Relaxed structures from a DFT study of AlP (F-43m) with Se on 3.12% of the P sites (7.6×10²⁰ cm⁻³); periodic array of neutral dopants, at the undoped r2SCAN lattice

They can include metastable forms, forms that only their symmetry keeps from distorting, and reference structures, such as a clean host or a free molecule. Many lattices were held, and may come from another functional.

A doped cell (32 Al, 31 P and 1 Se atoms), relaxed in r2SCAN on the undoped crystal's lattice:
64
Lattice="10.9567 0 0 0 10.9567 0 0 0 10.9567" pbc="T T T"
Al 0.001 0.001 0.01
Al 2.744 2.743 0.01
Al 8.215 2.747 0.004
Al 5.481 5.481 0
Al 10.953 5.485 0.004
Al 2.748 8.215 0.004
Al 8.22 8.22 -0.001
Al 5.486 10.954 0.004
P 1.372 1.372 1.368
P 6.85 1.372 1.369
P 4.112 4.112 1.369
P 9.588 4.112 1.368
P 1.372 6.85 1.368
P 6.851 6.85 1.368
P 4.113 9.589 1.368
P 9.589 9.588 1.369
Al 2.743 0.001 2.727
Al 0.001 2.742 2.727
Al 5.485 2.747 2.733
Al 2.747 5.485 2.733
Al 8.219 5.481 2.737
Al 5.482 8.219 2.737
Al 10.954 8.215 2.733
Al 8.215 10.953 2.733
P 4.12 1.36 4.099
P 9.58 1.384 4.099
P 1.361 4.119 4.099
P 6.849 4.112 4.106
P 4.113 6.85 4.106
P 9.589 6.851 4.106
P 1.384 9.581 4.099
P 6.851 9.589 4.106
Al 2.828 2.828 5.391
Al 10.872 10.872 5.39
Al 5.492 0 5.476
Al 8.208 2.743 5.475
Al 0.001 5.492 5.476
Al 5.486 5.485 5.472
Al 2.744 8.208 5.475
Al 8.215 8.215 5.471
Se 1.372 1.372 6.847
P 6.85 1.372 6.846
P 9.581 4.12 6.835
P 1.372 6.85 6.846
P 6.851 6.85 6.847
P 4.12 9.58 6.835
P 4.12 4.119 6.858
P 9.581 9.581 6.859
Al 8.209 0.001 8.218
Al 5.492 2.742 8.218
Al 2.743 5.491 8.218
Al 8.215 5.486 8.222
Al 0.001 8.208 8.218
Al 5.486 8.215 8.222
Al 10.871 2.828 8.303
Al 2.829 10.871 8.304
P 4.12 1.383 9.595
P 9.581 1.36 9.595
P 1.383 4.119 9.595
P 6.851 4.112 9.587
P 9.588 6.85 9.587
P 4.112 6.851 9.587
P 1.36 9.58 9.595
P 6.85 9.589 9.587
